Calculated properties

crystal  symmetry  case  method  remark  result  experiment
GePt8Si7  Pm, No. 6  -3% uniaxial strain along [001]  PBEsol  -  near-Fermi-level density of states (DOS, window half-width ≈ 0.4 eV) 0.255 states/eV per atom; E_strain 9.002 meV atom⁻¹; uniaxial stress σ (positive in tension) -6.373 GPa  -
Al6As2PSb3  P3m1, No. 156  +2.25% biaxial strain in the (0001) plane  PBEsol  -  cell length a 4.257 Å; c-axis lattice parameter 20.20 Å; density 3.708 g/cm^3; mean distance to the closest neighbouring atom 2.528 Å; shortest center-to-vertex distance in the As coordination polyhedron 2.466 Å; maximum distance from As to its first-shell neighbors 2.561 Å  -
GaInSb2  P3m1, No. 156  -  PET-OMAD-S (machine-learned potential)  -  C44 18.77 GPa  -
SbScSeTe2  R3m, No. 160  -1% biaxial strain in the (0001) plane  PBE+D3(BJ)  -  E_strain 1.560 meV atom⁻¹; average in-plane stress (tensile positive) -0.885 GPa  -
HfPtSe4  P2/m, No. 10  -  r²SCAN+D3(BJ)  -  cell length a 6.067 Å; lattice constant b 3.741 Å; c-axis lattice parameter 6.195 Å; density 8.145 g/cm^3; mean distance to the closest neighbouring atom 2.565 Å; conventional unit-cell parameter β 91.59 °  -
Fe2GaO4  Imma, No. 74  +1% biaxial strain in the (100) plane  MACE-MPA-0 (machine-learned potential)  -  V/N 11 Å^3/atom  -
Li3O4Sb  Pmn21, No. 31  -  PBE  -  CBM effective mass 0.54 m₀  -
CoAg2Al  P3m1  at 5 GPa  PBEsol  -  near-Fermi-level density of states (DOS, window half-width ≈ 0.2 eV) 0.627 states/eV per atom; Fermi velocity averaged over the Fermi surface 4.022 10⁵ m/s  -
MgRu2  Fd-3m, No. 227  -  SevenNet-0 (machine-learned potential)  -  V/N 16 Å^3/atom  -
CuSe  F-43m, No. 216  -  LDA  -  ΔE_f -0.1 eV/atom  CuSe (P63/mmc): formation enthalpy = -39.6 kJ/mol, or -0.205 eV per atom (at 298 K, by calorimetry)
Mo2NbSe8W  P3m1, No. 156  at 8 GPa  GFN1-xTB (tight binding)  -  near-Fermi-level density of states (DOS, window half-width ≈ 0.4 eV) 0.292 states/eV per atom  -
FeB-type HfSi  -  -  PBE  -  near-Fermi-level density of states (DOS, window half-width ≈ 0.4 eV) 0.272 states/eV per atom  -
Br2CsIPb  P4/mmm, No. 123  -1.6% uniaxial strain along [110]  PBEsol  without LO-TO splitting  highest optical phonon frequency at Γ 93 cm⁻¹  -
hcp Sm  P63/mmc, No. 194  -  PBEsol  without LO-TO splitting  highest optical phonon frequency at Γ 90 cm⁻¹  -
In2NP  P3m1, No. 156  +1.6% uniaxial strain along [1-100]  PBEsol  -  cell length a 3.857 Å; c-axis lattice parameter 6.359 Å; density 5.632 g/cm^3; mean distance to the closest neighbouring atom 2.266 Å; shortest center-to-vertex distance in the P coordination polyhedron 2.457 Å; maximum distance from P to its first-shell neighbors 2.551 Å  -
N8Sc7Y  Cmmm, No. 65  -  LDA  -  density 4.730 g/cm^3; mean distance to the closest neighbouring atom 2.200 Å; cell length a 6.353 Å; lattice constant b 17.95 Å; c-axis lattice parameter 3.174 Å; average distance from the Y site to its 6 nearest neighbors 2.307 Å  -